Computed values

orthorhombic sodium aluminum phosphide Na3AlP2 (Ibam)
functional: r²SCAN
bulk modulus B_0: 30 GPa

hexagonal Ba2PBr (P6_3/mmc)
functional: r2SCAN+rVV10
average volume per atom: 37.1 Å^3/atom

hexagonal intermetallic Zr3Be5Zn (P-62m)
functional: GGA-PBEsol
mass density: 5.10 g/cm^3
density of states at the Fermi level: 0.59 per eV per atom

rhombohedral rubidium lanthanum sulfide RbLaS2 (R-3m)
functional: an optimally tuned hybrid with spin-orbit coupling
computed E_gap: 4.24 eV
experimental value: RbLaS2 (R-3m): band gap 3.84 eV (doped, band edge in photoluminescence excitation)

rhombohedral rubidium dichloroiodide (R-3m)
functional: r²SCAN
mass density: 3.48 g/cm^3
signed distance to the hull of all other phases (positive above): 24 meV/atom
cohesive energy: 2.40 eV per atom

monoclinic potassium iron fluoride K2FeF5 (C2/m)
functional: r2SCAN+U
magnetic moment per atom: 0.00 μB/atom

orthorhombic titanium tin fluoride TiSnF8 (Amm2)
functional: r2SCAN+rVV10
magnetic moment per atom: 0.00 μB/atom

BiRhSe (P213)
functional: HSE
computed E_gap: 0.72 eV

trigonal calcium lead fluoride CaPb2F6 (P-3)
functional: r²SCAN
mass density: 7.01 g/cm^3
signed distance to the hull of all other phases (positive above): 42 meV/atom
cohesive energy: 4.52 eV per atom

orthorhombic Zn2NCl (Pna2_1)
functional: r²SCAN
magnetic moment per atom: 0.00 μB/atom

tetragonal zirconium niobium telluride ZrNbTe (P4/nmm)
functional: r2SCAN+rVV10
mass density: 7.39 g/cm^3
cohesive energy: 5.68 eV per atom
density of states at the Fermi level: 0.863 per eV per atom

rhombohedral indium protactinium fluoride InPaF6 (R-3m)
functional: r²SCAN
average volume per atom: 18.7 Å^3/atom

BiBe2F7 (C2/m)
functional: r²SCAN
average volume per atom: 14.9 Å^3/atom

tetragonal intermetallic Hf3Ti2Ni4Ir11 (P4/mmm)
functional: r²SCAN
computed E_gap: 0.00 eV

orthorhombic phosphorus trichloride (Pnma)
functional: r2SCAN+D4
E_form: -0.86 eV per atom

Zr2Nb2Pb2C3 (P-3m1)
functional: r²SCAN
magnetic moment per atom: 0.00 μB/atom